Simulation summary

* TiSnHfSe6 (space group Cm): r²SCAN+D3(BJ) (remark: doubtful: the cell and its end members may not have kept one structure) mixing enthalpy with respect to C2/m Hf2TiSe6 and C2/m Sn2TiSe6 9.937 meV per atom
* MnTi3 (space group Immm): PET-OMat-S (machine-learned potential) incompressibility 128 GPa
* CsSbO2 (space group C2/c): HSE06 E_f -1.48 eV atom⁻¹
* AlNbO4 (space group C2/c): PBEsol (remark: without LO-TO splitting) highest optical phonon frequency at Γ 811 cm^-1
* Au2RuCo (space group I-4m2), lattice parameters set to RuRhAu2 values: r2SCAN min. optical phonon freq. at Γ (imag. as negative) 95.66 cm^-1
* ZnAu3Y2 (space group R-3m): PBEsol in-plane ρλ product 11.91 10⁻¹⁶ Ω m², ρ0λ along c 10.75 10⁻¹⁶ Ω m², Poisson's ratio (Hill) 0.354, longitudinal wave speed cL in a polycrystal 3.663 km s⁻¹, transverse sound velocity vt of the polycrystalline aggregate 1.743 km s⁻¹, Debye temperature from elastic constants 215.9 K
* MoHf2C3 (space group P3m1): PBEsol volume per atom 14.4 Å3/atom
* BiScSe3 (space group P2_1/m): r2SCAN calculated smallest valence-to-conduction band gap at the same k-point 1.414 eV
* Rb2HOBr (space group P2_1/m): DSH calculated band gap 7.57 eV
* half-Heusler IrTiSb (space group F-43m): PET-OMAD-S (machine-learned potential) Poisson's ratio (Hill) 0.384, longitudinal wave speed cL in a polycrystal 4.761 km s⁻¹, transverse sound velocity vt of the polycrystalline aggregate 2.070 km s⁻¹, Debye temperature from elastic constants 260.5 K
* γ-InSe, external pressure of 1.5 GPa: r²SCAN+D3(BJ) a 3.982 Å, length of lattice vector c 24.61 Å, ρ_calc 5.713 g/cm^3, average distance from each atom to its closest neighbor 2.628 Å, minimum first-shell coordination distance d_min of Se 2.628 Å, longest Se–neighbour distance in the first coordination sphere 2.629 Å [experiment: InSe (gamma polytype, rhombohedral, R3m) at ambient pressure: a = 4.002, c = 24.961 Å (X-ray diffraction); InSe (rhombohedral, R3m) at ambient pressure: density = 5.59 g/cm³]
* Sc4La4SeS (space group C2/m): r2SCAN volume per atom 28.1 Å3/atom